First-principles data

According to r²SCAN, AgC2N3 (Pnma) (remark: doubtful) has a lattice parameter b of 3.540 angstrom. In experiments on AgC2N3 (Pnma), a = 16.133, b = 3.612, c = 5.983 Å (diffraction, on the paper's own axes).
At the HSE06 level, tetragonal LaAu2GaSi (P4/nmm) shows a N(E) within ~0.4 eV of E_F of 0.297 states/eV per atom.
At the PBEsol level, a (001)-oriented surface of cubic AgS2 (Pa-3) (12.2 Å film) shows a work function of 5.18 eV.
At the r²SCAN level, monoclinic WP2 shows a N(E) within ~0.4 eV of E_F of 0.297 states/eV per atom.
At the LDA level, 1T-VS2 shows a net magnetization of 0.05 μB per atom.
According to r²SCAN, a neutral Rh vacancy in rhombohedral PdRhSe3 (R-3) (30-atom cell) has a N(E) within ~0.4 eV of E_F of 0.490 states/eV per atom.
According to r²SCAN, PdAg (P-6m2) has a N(E) within ~0.2 eV of E_F of 0.448 states/eV per atom and an average Fermi velocity of 6.688 10⁵ m/s.
According to PBEsol, the (100) surface of NbMoN (P4/nmm) (12.3 Å film) has a work function of 3.87 eV.
According to HSE06, trigonal Nb2CN (P3m1) has a N(E) within ~0.4 eV of E_F of 0.327 states/eV per atom.
According to MGGAC, Lu at the Ta position (14-fold site) in tetragonal Ta2Se (P4/nmm) (1 in 16) has a N(E) within ~0.4 eV of E_F of 0.474 states/eV per atom.
At the r2SCAN+rVV10 level, a neutral S-on-Te antisite (next to 3 Bi) in rhombohedral Ge2Bi2STe4 (R3m) (36-atom cell) shows an average outward displacement of the defect's nearest neighbors of -0.047 angstrom and a greatest distance moved by any host atom of 0.087 angstrom.
According to PBEsol, tetragonal LiCuGa2Se4 (I-42m) has a bulk modulus B of 54 GPa.
According to r2SCAN+rVV10, tetragonal Rb2MgCl2I2 (I4/mmm) has an electron band mass of 0.42 m₀.
At the LDA level, the (100) surface of ZrTi3N4 (I4/mmm) (6.5 Å film) (remark: doubtful: it includes the strain energy of another functional's geometry) shows a surface energy γ of 1.72 J/m2.
At the AM05 level, monoclinic Na5SbO5 (C2/m) (remark: doubtful: it includes the strain energy of another functional's geometry) shows a formation energy per atom of -1.47 eV per atom.
At the PBEsol level, Bi substituting for Ir in IrGe4 (P3121) (1 in 6) shows a substitution energy E_sub of 3.52 eV.